First-principles data

K2MoTe4 [I-42m] by DFT (PBE) → mass per unit volume 3.74 g cm⁻³, energy above the convex hull of competing phases 182 meV atom⁻¹, E_coh 2.96 eV/atom
HfTi2Ni9 [R-3m] by DFT (r2SCAN) → mass per unit volume 9.41 g cm⁻³, energy above the convex hull of competing phases 18 meV atom⁻¹, E_coh 5.26 eV/atom, DOS(EF) 0.22 per eV per atom
CaGa [Cmcm] by the RPA on formation and cohesion (on PBEsol's orbitals) → RPA formation energy -0.47 eV/atom, atomisation energy per atom within the random phase approximation (RPA) 2.55 eV/atom
antiperovskite Lu3InN [Pm-3m] by DFT (PBEsol) → mean atomic volume 19.7 Å³ per atom [experiment: volume 20.39 Å³/atom (diffraction)]
Na4CuO4 [I4/m] by r2SCAN+rVV10 → mean atomic volume 12.8 Å³ per atom
Cs3EuI5 [I4/mcm] by DFT (PBE) → ΔEf -1.53 eV/atom
La2Mo5O2N7 [P4/mmm] by DFT (r2SCAN) → rigidity modulus 146 GPa, E-modulus 369 GPa
MnHfO4 [P2/c] by r2SCAN+U → calculated smallest direct gap 2.16 eV
orthorhombic EuMnO3 by DFT (PBE) → ΔEf -2.40 eV/atom
Cu2TlSb2 [I4/mmm] by r2SCAN+rVV10 → ΔEf 0.06 eV/atom
LaSbF8 [P-1] by DFT (r2SCAN) → calculated band gap 5.43 eV
ordered Cs0.5Na0.5Co2As2 [P4/mmm] by DFT (r2SCAN) → net magnetic moment μ 0.00 μB/atom
LaAgOS [P4/nmm] by r2SCANh → mean atomic volume 18.8 Å³ per atom [experiment: volume 18.74 Å³/atom (diffraction)]
CrF2 [C2/m] by DFT (PBE) → ΔEf -2.22 eV/atom [experiment: CrF2 (P21/c): formation enthalpy -778 kJ/mol (298 K)]
SbAs3TeS5 [P21] by r2SCAN+D4 → ΔEf -0.16 eV/atom
double perovskite Ba2LaIrO6 [R-3] by DFT (r2SCAN) → mean atomic volume 15.7 Å³ per atom
Ni2Ga2O5 [C2/m] by DFT (r2SCAN) → mean atomic volume 9.9 Å³ per atom
NaTaN2 [R-3m], ISPIN = 1 by DFT (r2SCAN) → calculated smallest direct gap 2.21 eV
Mg4As2Te [R-3m] by hybrid DFT (HSE06) → calculated band gap 1.34 eV
TlOs2O4(PO4) [I4/mmm] by DFT (r2SCAN) → ΔEf -1.45 eV/atom
Ni4GaGe [Pmn21] by DFT (PBEsol) → ΔEf -0.39 eV/atom
Ba2SnI6 [P-3m1] by r2SCAN+rVV10 → net magnetic moment μ 0.00 μB/atom
Mn3TiO6 [R3], transition: Curie by r2SCAN+U fit to orders, Monte Carlo → Curie temperature from energy mapping 127 K
Zn2Pt3O8 [C2/m], no spin by DFT (r2SCAN) → ΔEf -0.91 eV/atom
P2NH3S2 [Cm] by r2SCAN+D4 → net magnetic moment μ 0.00 μB/atom
CONBr [Cmc21] by r2SCAN+rVV10 → net magnetic moment μ 0.00 μB/atom
TlCoCl3 [R-3c], transition: Néel by r2SCAN+U fit to orders, Monte Carlo → Néel temperature from energy mapping 191 K [experiment: TlCoCl3 (Pbca): Néel temperature 29.5 K (from magnetisation measurements)]
NbNi7Te3 [Cmcm] by r2SCAN+rVV10 (remark: the magnetic order is undecided) → net magnetic moment μ 0.08 μB/atom
CdFeO3 [R-3c] by r2SCAN+U → largest atomic magnetic moment 3.73 μB, saturation magnetization 0.88 T, magnitude of the spin polarization at the Fermi level 100 %
Co2CrAsO6 [R3] by r2SCAN+U → mean atomic volume 9.9 Å³ per atom
CaNi2RhO6 [C2] by DFT (r2SCAN) → mean atomic volume 12.0 Å³ per atom
Bi3O4Cl [C2/c] by hybrid DFT (HSE06) → calculated band gap 3.61 eV [experiment: optical gap 2.79 eV (powder, indirect)]